At the r2SCAN level, tetragonal SrPbTi2O6 (P4/mmm) shows an a-axis lattice constant of 3.925 angstrom, a c of 7.858 angstrom, a calculated density of 6.673 g/cc, a mean nearest-neighbour (NN) spacing of 2.121 angstrom, a shortest Sr–neighbor distance in the first coordination shell of 2.751 angstrom and a longest Sr bond length in the first coordination shell of 2.776 angstrom. According to WC, Ta2NbN3 (P-62m) (+1.5% shear strain between [1-100] and [11-20]) has a near-Fermi-level density of states (DOS, window half-width ≈ 0.2 eV) of 0.127 states/eV per atom. At the PBE level, Lu2FeAlO6 (I4/m) (remark: not the ground state) shows a highest spin magnetic moment among all atomic sites of 3.908 μ_B. At the bond-order (force field) level, zinc-blende GaAs (F-43m) (-3% biaxial strain in the (001) plane) shows an atomic volume of 22.0 Å³ per atom. In experiments on unstrained GaAs (F-43m), the volume is 22.59 Å³/atom (diffraction). According to PBEsol, SrCaZr2O6 (P4/mmm) has a formation energy of -3.28 eV per atom. According to PBE, Al3P2As (P3m1) has a C13 of 38.80 GPa, a C33 of 154.2 GPa and a C44 of 39.34 GPa. According to r2SCAN, YbTe (Fm-3m) has an atomic volume of 30.9 Å³ per atom. As measured, it has a volume of 32.31 Å³/atom (diffraction). At the SevenNet-0 (machine-learned potential) level, tetragonal Cu2CdWO4 (I4mm) shows an atomic volume of 17.5 Å³ per atom.